DFT results

When sinoite (disilicon dinitride oxide) is calculated with optB88-vdW, the cell volume per atom is 12 Å3/atom. As measured, Si2ON2 (Cmc21) has a volume of 11.82 Å³/atom (diffraction). We ran r²SCAN on Cs1 Gd1 Hg1 Se3 in Cmcm and found that its a is 4.312 Å, its lattice parameter b is 16.141 Å and its c-axis lattice parameter is 11.199 Å. In the lab, it shows a = 4.238, b = 15.73, c = 11.011 Å (153 K, diffraction, on the paper's own axes).